hybrid DFT (HSE06) run on Cs3F6Y [No. 139] finished: volume per atom = 26.5 Å³ per atom; vs experiment: volume 23.21 Å³/atom (diffraction)
DFT (r2SCAN) run on O6Sr2TiV [No. 225] finished: volume per atom = 11.6 Å³ per atom
r2SCAN+U+rVV10 run on Mn2O8Pt3 [No. 12] finished: volume per atom = 12.0 Å³ per atom
DFT (r2SCAN) run on H2O7Pm4Sr2 [No. 12] finished: volume per atom = 15.8 Å³ per atom